With PET-MAD-S 1.6 (machine-learned potential), we obtain for Bi₂PbCd (space group P4̄m2) (remark: doubtful: it relaxed to a cell whose proportions differ from the given one's by over 8%; without LO-TO splitting) a highest-frequency Γ mode without LO–TO splitting of 113 cm-1.

With MACE-MPA-0 (machine-learned potential), we obtain for MgCu₆O₄ (space group P6₃mc) (remark: without LO-TO splitting) a highest-frequency Γ mode without LO–TO splitting of 534 cm-1.

Calculations on rutile MgF₂ (space group P4₂/mnm) with DFT (LDA) (remark: without LO-TO splitting) yield a highest-frequency Γ mode without LO–TO splitting of 522 cm-1. As measured, it has a highest zone-centre phonon of 515 cm⁻¹ (polarized Raman scattering at room temperature).

Calculations on cubic perovskite SnPbO₃ with DFT (PBE) (remark: without LO-TO splitting) yield a highest-frequency Γ mode without LO–TO splitting of 628 cm-1.

With CHGNet 0.3.0 (machine-learned potential), we obtain for AlBNAs (space group R3m) (-2.25% biaxial strain in the (0001) plane, other dimensions held) (remark: without LO-TO splitting) a highest-frequency Γ mode without LO–TO splitting of 565 cm-1.

With MACE-MPA-0 (machine-learned potential), we obtain for WTa (space group Cmmm) (-1.5% uniaxial strain along [010]) (remark: without LO-TO splitting) a highest-frequency Γ mode without LO–TO splitting of 182 cm-1.

Calculations on CuK₅Se₃ (space group P6̄2m) with DFT (PBEsol) (remark: without LO-TO splitting) yield a highest-frequency Γ mode without LO–TO splitting of 197 cm-1.

With Stillinger-Weber (force field), we obtain for HgCdSe₂ (space group P3m1) (+2.4% uniaxial strain along [1-100]) (remark: without LO-TO splitting) a highest-frequency Γ mode without LO–TO splitting of 247 cm-1.

With PET-OMat-S (machine-learned potential), we obtain for NiPtMo (space group Imm2) (remark: without LO-TO splitting) a highest-frequency Γ mode without LO–TO splitting of 214 cm-1.

Calculations on Fe₆Ru (space group C2/m) with PET-OMat-S (machine-learned potential) (remark: without LO-TO splitting) yield a highest-frequency Γ mode without LO–TO splitting of 288 cm-1.

With DFT (r2SCAN), we obtain for HgMgSeTe (space group Pmm2) (remark: without LO-TO splitting) a highest-frequency Γ mode without LO–TO splitting of 273 cm-1.

With MACE-MPA-0 (machine-learned potential), we obtain for NbTeF₂ (space group P4/mmm) (remark: without LO-TO splitting) a highest-frequency Γ mode without LO–TO splitting of 422 cm-1.

Calculations on Ga2PAs (space group P-4m2) (+0.75% shear strain between [110] and [001]) with DFT (PBE) (remark: without LO-TO splitting) yield a highest-frequency Γ mode without LO–TO splitting of 347 cm-1.

Calculations on Pd₃Si₂ (space group P6̄m2) with PET-OMat-S (machine-learned potential) (remark: without LO-TO splitting) yield a highest-frequency Γ mode without LO–TO splitting of 398 cm-1.

Calculations on Al₅Nb (space group P6₃22) with DFT (r2SCAN) (remark: without LO-TO splitting) yield a highest-frequency Γ mode without LO–TO splitting of 378 cm-1.

Calculations on cubic K3Bi (space group Fm-3m) with SCAN (remark: without LO-TO splitting) yield a highest-frequency Γ mode without LO–TO splitting of 108 cm-1.